{"formula": "Ta4W", "sg": "No. 87", "xc": "r²SCAN+rVV10", "average volume per atom [A^3/atom]": 17}
{"formula": "Ni3GeS", "sg": "No. 26", "xc": "r²SCAN+rVV10", "average volume per atom [A^3/atom]": 13}
{"formula": "half-Heusler YNiSb", "xc": "r²SCAN", "average volume per atom [A^3/atom]": 21, "experiment": "volume 20.96 Å³/atom (diffraction)"}
{"formula": "Ti2VMo2", "sg": "No. 107", "xc": "r²SCAN", "average volume per atom [A^3/atom]": 16}